Simulation summary

low-cristobalite AlPO4 in C2221 / r2SCAN meta-GGA / total (electronic + ionic) dielectric constant: 3.8; vs measured: AlPO4 (phase not stated): static permittivity = 3 (microwave dielectric ceramic)
Zn2(TeO3)Cl2 in Pccn / r2SCAN+D4 / total (electronic + ionic) dielectric constant: 7.8
LaAuO3 in Pnma / r2SCAN meta-GGA / total (electronic + ionic) dielectric constant: 16.8
BaYCuTe3 in Cmcm / r2SCAN+rVV10 / total (electronic + ionic) dielectric constant: 15.5
Sr2NdTaO6 in P21/c / r2SCAN meta-GGA / total (electronic + ionic) dielectric constant: 30.1; vs measured: SrNd0.5Ta0.5O3 (alloy): static permittivity = 32 (ceramic, microwave frequency)
LiVRhGa in F-43m / r2SCAN+rVV10 / total (electronic + ionic) dielectric constant: 49.6
Ta2O5 in I4/mmm / r2SCAN meta-GGA / total (electronic + ionic) dielectric constant: 20.7; vs measured: Ta2O5 (phase not stated): static permittivity = 25 (bulk material)
Rb2CuVS4 in Fddd / r2SCAN+rVV10 / total (electronic + ionic) dielectric constant: 7.0
Ge2SiO6 in C2 / r2SCAN meta-GGA / total (electronic + ionic) dielectric constant: 5.4
CsAuSe3 in C2/c / r2SCAN+rVV10 / total (electronic + ionic) dielectric constant: 9.2
NaBeBO3 in P63/m / r2SCAN+rVV10 / total (electronic + ionic) dielectric constant: 5.0
Ba6B14O27 in C2 / r2SCAN meta-GGA / total (electronic + ionic) dielectric constant: 6.4
TlInS2-III in P63/mmc / r2SCAN+rVV10 / total (electronic + ionic) dielectric constant: 32.6; vs measured: TlInS2 (C2/c): static permittivity = 16 (single crystal, along c, approximate, weakly dependent on temperature and frequency)
Rb2CdCl2F2 in I4/mmm / r2SCAN+rVV10 / total (electronic + ionic) dielectric constant: 5.8
PrScO3 in Pnma / DFT-LDA / total (electronic + ionic) dielectric constant: 23.6; vs measured: PrScO3 (Pnma): static permittivity = 29 (film, along b, microwave microscopy)
MgGaF5 in C2221 / r2SCAN+rVV10 / total (electronic + ionic) dielectric constant: 6.1